Computed values

As measured, NbSi2 (P6422) has a = 4.785, c = 6.576 Å (CrSi2 type (C40), X-ray diffraction) and a density of 5.652 g/cm³ (CrSi2 type, X-ray). With r2SCAN meta-GGA, we obtain for C40 NbSi2 [P6422] a lattice parameter along the a axis of 4.794 Å, a lattice parameter c of 6.575 Å, a crystallographic density D$_x$ of 5.676 g/cm^3, a nearest-neighbor distance averaged over all atoms of 2.574 Å and a smallest interatomic separation of 2.556 Å.
Calculations on the (110) tetragonal Mo$_2$Cr surface [I4/mmm] (4.3 Å film) with r2SCAN meta-GGA (remark: doubtful) yield a work function φ of 4.48 eV.
Calculations on the (0001) hcp Zn surface (12.4 Å film) with MS2 yield a density of states within about 0.2 eV of the Fermi energy of 0.198 states/eV per atom.
Calculations on a neutral Ga vacancy (next to 1 As and 3 P) in Ga3P2As [P3m1] (24-atom cell, from the pure elements) with SevenNet-l3i5 (machine-learned potential) yield an E$_{form}$ of 2.84 eV.
With r2SCAN meta-GGA, we obtain for the (010) surface of Ta2W2Mo [Cm] (4.5 Å film) a surface formation energy of 3.06 J/m2.
Calculations on a neutral Si-on-Sn antisite in SnSiC2 [P63mc] (32-atom cell, from the pure elements) with DFT-LDA (remark: doubtful: it includes the strain energy of another functional's geometry) yield an E$_{form}$ of -1.65 eV.
With DFT-LDA, we obtain for a 2D slab of monoclinic Sn$_2$GeSe$_6$ [C2/m] (1 layer) a calculated band gap of 0.37 eV.
Calculations on Pb3HfZrTiO9 [P3m1] with SevenNet-0 (machine-learned potential) yield an enthalpy of formation of -2.46 eV atom⁻¹.
Calculations on a P dopant on a C site (P$_{C}$) in tetragonal Ti$_2$C [I4$_1$/amd] (1 in 8) with GGA-PBEsol yield an energy of substitution of 0.70 eV.
With PET-OMat-S (machine-learned potential), we obtain for Ga3Al2AsSb4 [Imm2] an enthalpy of formation of -0.17 eV atom⁻¹.
With GGA-PBEsol, we obtain for CaMgRh4O8 [F-43m] a m$_e$* of 0.82 m0.
With GGA-PBE, we obtain for cubic ordered InAs$_{0.75}$P$_{0.25}$ [P$\bar{4}$3m] an enthalpy of formation of -0.24 eV atom⁻¹.
Calculations on tetragonal ordered Hf$_{0.25}$Ti$_{0.75}$O$_2$ [I$\bar{4}$2m] with GGA-PBE (remark: doubtful: it includes the strain energy of another functional's geometry) yield an enthalpy of mixing ΔH$_{mix}$ from the P42/nmc end members HfO$_2$ and TiO$_2$ of -11.33 meV atom⁻¹.
Experiment gives TiO2 (phase not stated) a band gap of 3.2 eV (pure). With GLLB-SC, we obtain for baddeleyite TiO$_2$ a calculated band gap of 4.21 eV.
In the lab, AlSb (F-43m) shows a band gap of 1.6 eV. Calculations on cubic AlSb [F$\bar{4}$3m] with GGA-PBEsol yield a calculated band gap of 1.13 eV.
In experiments on Ca3GeO (Pm-3m), the volume is 21.14 Å³/atom (diffraction). With GGA-PBEsol, we obtain for orthorhombic Ca$_3$GeO [Imma] a mean atomic volume of 20.4 Å^3/atom.
Calculations on the (100) surface plane of lautite (CuAsS) [Pnma] (5.6 Å film) with r2SCAN meta-GGA yield an electron affinity of 4.13 eV.
Calculations on the (110) cubic ordered Cs$_{0.5}$Rb$_{0.5}$ surface [Pm$\bar{3}$m] (8.1 Å film) with DFT-LDA yield a work function φ of 0.95 eV.
Calculations on TiRuO4 [Cmmm] with GGA-PBEsol yield a density of states within about 0.4 eV of the Fermi energy of 0.552 states/eV per atom, a degree of spin polarisation around E$_F$ of -30.72 % and a largest local spin magnetic moment μ$_{spin}$ of 0.811 μ_B.
Calculations on the (010) orthorhombic FeNiB$_2$ surface [Pmc2$_1$] (11.7 Å film) with r2SCAN meta-GGA (remark: doubtful) yield a density of states within about 0.2 eV of the Fermi energy of 0.574 states/eV per atom.
Calculations on a (100)-oriented film of ordered Sc$_{0.5}$In$_{0.5}$N (about 10 Å thick ({110} on the underlying cubic axes), with Y for the outermost Sc) with vdW-DF-cx yield an ionization energy of 3.58 eV.
With PET-OMAD-S (machine-learned potential), we obtain for rhombohedral ordered In$_{0.6}$Ga$_{0.4}$As$_{0.2}$Sb$_{0.8}$ [R3m] an enthalpy of formation of -0.07 eV atom⁻¹.
Calculations on the (100) tetragonal PtHgPb$_4$ surface [I422] (7.6 Å film) with revPBE yield a work function φ of 3.65 eV.
Experimentally, undoped Ca2PbO4 (orthorhombic, Pbam) has a band gap of 2.94 eV (powder). Calculations on a neutral vacant Ca site (Va$_{Ca}$) in orthorhombic Ca$_2$PbO$_4$ [Pbam] (28-atom cell) with PBEsol+U+D3 yield a calculated widest gap in the density of states around E$_F$ of 1.475 eV and a calculated HOMO-LUMO energy gap ΔE$_{HL}$ of 0.000 eV.